Computed values

Formula, Space group, Case, experiment, Method, Remark, Result
FeTeS, Pmn21, "(010) surface, 9.7 Å film", -, DFT (PBEsol), doubtful: it includes the strain energy of another functional's geometry, surface energy 1.65 J/m²
In3P2As, Imm2, "Si substituting for As, 20% Si", -, DFT (r2SCAN), -, lattice constant a 4.208 Å; lattice constant b 12.67 Å; lattice constant c 5.985 Å; mean distance from the doped site to its 4 nearest neighbours 2.566 Å; change in volume per atom -0.183 %
(111) L12 PtCu3 surface, -, slab thickness = 6.5 Å, -, DFT (PBE), -, work function 5.09 eV
rhombohedral GeSb2Se2Te2, "R3m, #160", "2D form, layer count 1", -, r2SCAN+rVV10, doubtful, work function 4.94 eV
rock-salt AgCl, -, -, volume = 21.33 Å³/atom (diffraction), DFT (PBE), -, volume 22.1 Å³ per atom
hexagonal TaSe2, "P6_3/mmc, #194", "neutral tantalum vacancy, Se-rich limit, 24-atom supercell", -, PBE+D3(BJ), -, defect formation energy 1.66 eV
tetragonal RuAl2, "I4/mmm, #139", "neutral antisite aluminum on the ruthenium sublattice, 27-atom host supercell", -, DFT (PBE), -, mean outward shift of the defect site's first shell of neighbours 0.025 Å; largest shift of a host atom 0.052 Å
cubic SrF2, Fm-3m, "(110) surface, 4.1 Å film", -, DFT (r2SCAN), -, calculated band gap 6.65 eV
MgHf2O5, Cmcm, "(001) surface, 10.5 Å film", -, PW91, -, electron affinity 1.98 eV
In2AlP2As, Imm2, "(100) surface, 6.2 Å film", -, HSE06@PBE, -, ionization potential 5.76 eV
tetragonal ordered HfGe0.5Si0.5O4, "I-4, #82", "vanadium-for-hafnium substitution (site 2 of 2), substituted fraction x = 1/4", -, DFT (r2SCAN), -, net spin moment of the cell 1 μB; largest spin moment on one atom 1.059 μB
monoclinic Hf2N2O, "Cm, #8", -, -, MACE-MPA-0+D3(BJ) (machine-learned potential), -, volume 11.7 Å³ per atom